formula; space group; case; theory; remark; result; expt.
SrLaCo; Cmcm; (001) surface, 7.9 Å film; PBEsol; -; surface energy 0.61 J m-2; -
AlB2-type B2Y; -; (10-11)-oriented surface, film thickness 11.4 Å; HSE12; -; theoretical electronic band gap 0.00 eV; bulk B2Y (P6/mmm): band gap 0 eV (metallic, no gap)
orthorhombic antiperovskite Ba3OSi; -; -; HSE06; -; theoretical electronic band gap 0.69 eV; band gap 0.62 eV (orthorhombic inverse perovskite, ceramic, 300 K, diffuse reflectance)
F6MoNi; R-3; neutral Cu interstitial, 32-site supercell; PBEsol; doubtful: the result may have an error that comes from the set-up or the analysis; largest local spin magnetic moment μ_spin 1.511 Bohr magnetons; -
CsRb2Ag3Bi2; R-3m; Zn substituting for Ag, 1 in 12; r2SCAN; -; "theoretical maximum bandgap in the neighbourhood of the Fermi energy 1.283 eV; theoretical electronic gap between occupied and empty levels 0.000 eV"; -
C2Mo2V; R-3m; (11-20)-oriented surface, film thickness 7.4 Å; LDA; doubtful: it includes the strain energy of another functional's geometry; surface energy 3.52 J m-2; -
TaMn2S6; C2/m; -; r2SCAN; -; "density of states within about 0.4 eV of the Fermi energy 0.418 states/eV per atom; DOS spin polarization near EF -23.36 %; largest local spin magnetic moment μ_spin 2.841 Bohr magnetons"; -
Cd3S2Te2Zn; P3m1; neutral Cd vacancy (site 3 of 3), 32-site supercell; r2SCAN+rVV10; doubtful; "net spin magnetization integrated over the cell 0.221 Bohr magnetons; largest local spin magnetic moment μ_spin 0.052 Bohr magnetons"; -
Hf2IrNZr; Cmcm; Ru incorporated on the Ir sublattice, 1-in-6 replacement; r2SCAN+SOC; -; density of states within about 0.4 eV of the Fermi energy 0.463 states/eV per atom; -
CoCu3Sn6; P21/c; (001) surface, 18.2 Å film; PBEsol; -; work function Φ 4.31 eV; -
CrO6Sr2Ti; Fm-3m; N incorporated on the O sublattice, 1-in-24 replacement; r2SCAN; -; "density of states within about 0.4 eV of the Fermi energy 0.184 states/eV per atom; DOS spin polarization near EF 99.42 %; net spin magnetization integrated over the cell 7 Bohr magnetons; largest local spin magnetic moment μ_spin 1.840 Bohr magnetons"; -
Ti3Si2Ge4; C2; -; r2SCAN; -; "mass density 5.958 g/cm^3; mean nearest-neighbour distance 2.620 Å; unit-cell parameter a 4.845 Å; b-axis lattice constant 8.399 Å; unit cell dimension c 6.716 Å; ∠(a, c) of the conventional cell 90.03 deg"; -
Pb3O4; Pbam; Nb substituting for Pb (site 1 of 2), 1 in 12; r2SCAN+rVV10; doubtful; "net spin magnetization integrated over the cell 0.500 Bohr magnetons; largest local spin magnetic moment μ_spin 0.106 Bohr magnetons"; -
Ga3InP2Sb2; P-4m2; neutral P-on-Sb antisite defect, relative to the pure elements, supercell of 32 atoms; TM; doubtful: it includes the strain energy of another functional's geometry; formation enthalpy -0.31 eV; -
Br6MgRbSb; P312; (11-20)-oriented surface, film thickness 3.5 Å; HSE06; doubtful: the cell's symmetry or starting geometry may have kept it from a lower structure; theoretical electronic band gap 2.87 eV; -
O3VY; Pnma; -; HSE06; -; largest local spin magnetic moment μ_spin 1.629 Bohr magnetons; ordered moment 1.6 μB (distorted perovskite, below 71 K, for V, neutron scattering)
Hg2O4S; P2/c; neutral S vacancy, 28-site supercell; B3LYP; doubtful; theoretical maximum bandgap in the neighbourhood of the Fermi energy 2.405 eV; -
CoNi; -; (001) film, about 8 Å thick ({10-11} on the underlying hexagonal axes), with Mn for the outermost Co; r2SCAN; -; "density of states within about 0.2 eV of the Fermi energy 0.872 states/eV per atom; DOS spin polarization near EF -67.33 %; largest local spin magnetic moment μ_spin 3.741 Bohr magnetons"; -
HfYZn2; P4/mmm; Li incorporated on the Zn sublattice, 1-in-16 replacement; GAM; -; density of states within about 0.4 eV of the Fermi energy 0.734 states/eV per atom; -
In2Mg5Sr; Immm; (010)-oriented surface, film thickness 4.3 Å; TM; -; work function Φ 3.23 eV; -
BiS3Sb; C2/m; ultrathin sheet, 1-layer; PBEsol+D3(BJ); -; electron affinity χ 4.86 eV; -
AsRhZr; Pnma; -; HSE06; doubtful; theoretical minimum vertical band gap 0.434 eV; -
Br2Cl4Rb2Zr; I4/m; (101)-oriented surface, film thickness 6.0 Å; HSE12; doubtful: it includes the strain energy of another functional's geometry; surface energy 0.05 J m-2; -
AsCoV; -; slab model of the (110) surface, ~8 Å thick, indexed on the ordered crystal's axes, outermost Co replaced by Ru; r2SCAN; doubtful; work function Φ 4.49 eV; -